Experimentally, BaSnO3 (Pm-3m) has a highest zone-centre phonon of 723 cm⁻¹ (cubic perovskite, single crystal, LO3 mode, flux-grown, far-IR spectroscopy). CHGNet 0.3.0 (machine-learned potential) predicts that cubic BaSnO3 (remark: without LO-TO splitting) has a highest optical phonon frequency at Γ of 512 cm^-1. MACE-MPA-0 (machine-learned potential) gives CoAgC2 (Amm2) (remark: without LO-TO splitting) a highest optical phonon frequency at Γ of 823 cm^-1. Measurements on unstrained TiO2 (anatase, I41/amd) find a highest zone-centre phonon of 639 cm⁻¹ (powder, Raman). PBEsol+D3(BJ) gives anatase TiO2 (I41/amd) (+2% (001) biaxial strain, out-of-plane dimension fixed) (remark: without LO-TO splitting) a highest optical phonon frequency at Γ of 574 cm^-1. LDA predicts that CdZnO2 (P3m1) (+0.75% biaxial strain in the (0001) plane) (remark: without LO-TO splitting) has a highest optical phonon frequency at Γ of 573 cm^-1. PBE gives TaZnB4 (Pmmm) (remark: without LO-TO splitting) a highest optical phonon frequency at Γ of 881 cm^-1. MACE-MPA-0 (machine-learned potential) predicts that MnZnTe2 (P-6m2) (remark: without LO-TO splitting) has a highest optical phonon frequency at Γ of 182 cm^-1. In experiments on HgTe (zinc blende, F-43m), the highest zone-centre phonon is 116 cm⁻¹ (film, 1.5 K, resonant Raman scattering). PBEsol predicts that wurtzite HgTe (P63mc) (biaxial ε_∥ = -1.5%, (11-20) plane) (remark: without LO-TO splitting) has a highest optical phonon frequency at Γ of 139 cm^-1. PET-MAD-S 1.6 (machine-learned potential) gives CaNbO3 (Pm-3m) (under 20 GPa) (remark: without LO-TO splitting) a highest optical phonon frequency at Γ of 851 cm^-1. PBEsol predicts that NbNiCo2 (P4/mmm) (remark: without LO-TO splitting) has a highest optical phonon frequency at Γ of 270 cm^-1. PET-OMAD-S (machine-learned potential) predicts that L21 LuAu2In (remark: without LO-TO splitting) has a highest optical phonon frequency at Γ of 112 cm^-1. PET-OMat-S (machine-learned potential) predicts that Sr2PH (P3m1) (remark: without LO-TO splitting) has a highest optical phonon frequency at Γ of 736 cm^-1. In experiments on unstrained InSe (P-6m2), the highest zone-centre phonon is 226 cm⁻¹ (Raman scattering). PBE+D3(BJ) gives epsilon-InSe (biaxial ε_∥ = -0.8%, (0001) plane) (remark: without LO-TO splitting) a highest optical phonon frequency at Γ of 226 cm^-1. PET-OMAD-S (machine-learned potential) gives Al3PAsSb (P3m1) (shear strain of +2.25% between the [0001] and [11-20] directions) (remark: without LO-TO splitting) a highest optical phonon frequency at Γ of 415 cm^-1. PBEsol predicts that InGaAl2O6 (R3) (remark: without LO-TO splitting) has a highest optical phonon frequency at Γ of 690 cm^-1. PBEsol gives MgCdZn2S4 (P3m1) (biaxial ε_∥ = -0.5%, (0001) plane) (remark: without LO-TO splitting) a highest optical phonon frequency at Γ of 384 cm^-1. PW91 predicts that CaF2-type CoSi2 (biaxial ε_∥ = +1%, (001) plane) (remark: without LO-TO splitting) has a highest optical phonon frequency at Γ of 336 cm^-1. PET-MAD-S 1.6+D3(BJ) (machine-learned potential) gives Sb2Se2Te (R-3m) (remark: without LO-TO splitting) a highest optical phonon frequency at Γ of 206 cm^-1. PET-OMat-S (machine-learned potential) gives In3PAsSb (P3m1) (remark: without LO-TO splitting) a highest optical phonon frequency at Γ of 286 cm^-1. Experiment gives unstrained BP (zinc blende, F-43m) a highest zone-centre phonon of 794 cm⁻¹ (300 K, Raman scattering). MACE-MPA-0 (machine-learned potential) predicts that wurtzite BP (P63mc) (-1.5% uniaxial strain along [11-20]) (remark: without LO-TO splitting) has a highest optical phonon frequency at Γ of 514 cm^-1. PBEsol predicts that RbYOSe (Pmm2) (at the lattice parameters of RbYOS) (remark: without LO-TO splitting) has a highest optical phonon frequency at Γ of 432 cm^-1. PET-OMat-S (machine-learned potential) predicts that BaYMn2O5 (P4/mmm) (remark: not the ground state; without LO-TO splitting) has a highest optical phonon frequency at Γ of 532 cm^-1. Measurements on Cs3Sb2Cl9 (orthorhombic beta phase, Pnma) find a highest zone-centre phonon of 315 cm⁻¹ (single crystal, 300 K, Raman spectroscopy). PBEsol gives α-Cs3Sb2Cl9 (P321) (remark: without LO-TO splitting) a highest optical phonon frequency at Γ of 296 cm^-1. PBE+U+D3(BJ) predicts that AgAu3O2 (R-3m) (remark: without LO-TO splitting) has a highest optical phonon frequency at Γ of 550 cm^-1. When unstrained WSe2 (P63/mmc) is measured, the highest zone-centre phonon is 310 cm⁻¹ (resonant Raman scattering). PBE+D3(BJ) gives 2H-WSe2 (biaxial ε_∥ = -0.75%, (0001) plane) (remark: without LO-TO splitting) a highest optical phonon frequency at Γ of 307 cm^-1.